Simulation summary

Calculations on Ni₃S (space group Cmcm) with r²SCAN+rVV10 yield a calculated energy band gap of 0.00 eV.
With MS2, we obtain for rock-salt MgSe (space group Fm-3m) a calculated energy band gap of 2.26 eV. In experiments on MgSe (zinc blende, F-43m), the band gap is 4.05 eV (300 K).
With PBEsol, we obtain for Mg3AgGa2Al3 (space group P-62m) a calculated energy band gap of 0.00 eV.
Calculations on Al6P2AsSb3 (space group P3m1) (-3% biaxial strain in the (11-20) plane) with LDA (remark: doubtful: the gap is so narrow that the bands may be crossed or inverted) yield a calculated energy band gap of 0.03 eV.
Calculations on WNb (space group Fd-3m) with HSE12s yield a calculated energy band gap of 0.00 eV.
Calculations on LiO (space group P-6m2) with DD-r²SCANH yield a calculated energy band gap of 6.68 eV. Experiment gives LiO (P63/mmc) an optical gap of 3.0 eV (powder, 295 K, UV/Vis diffuse reflectance).
Calculations on TiW₂RuN₂ (space group Imm2) with HISS yield a calculated energy band gap of 0.00 eV.
With WC, we obtain for HfAuGa (space group F-43m) ((001) biaxial strain, ε = +1%) a calculated energy band gap of 0.48 eV.
Calculations on Y5GaN6 (space group P2/m) with HSE12 yield a calculated energy band gap of 1.78 eV.
With r²SCAN+SOC, we obtain for CuHf₂As₃ (space group P-4m2) a calculated energy band gap of 0.00 eV.
Calculations on Ti3MoCuNi (space group I4/mmm) (-1% biaxial strain in the (110) plane) with HSE06 yield a calculated energy band gap of 0.00 eV.
Calculations on Ga₃AlN₄ (space group I-42m) ((001) biaxial strain, ε = +1.2%) with PBEsol yield a calculated energy band gap of 2.19 eV. Measurements on Al0.25Ga0.75N (alloy) find an optical gap of 4.2 eV (film, nanostructure, 10 K, approximate absorption edge, waveguide layer in GaN quantum dot heterostructure, photoluminescence excitation).
With vdW-DF-C09, we obtain for WMo3Ru4 (space group P-6m2) a calculated energy band gap of 0.00 eV.
With HSE06, we obtain for Ru₅Ge (space group P2/m) (uniaxial strain ∥ [010]: +2%) a calculated energy band gap of 0.00 eV.
Calculations on NiPt (space group Pm-3m) with PBEsol+DMFT yield a calculated energy band gap of 0.00 eV. Experimentally, Pt0.5Ni0.5 (alloy, disordered fcc, Fm-3m) has a band gap of 0 eV (a metal, no gap).
Calculations on GaAlSb₂ (space group P2₁/m) with HSE06 yield a calculated energy band gap of 0.59 eV.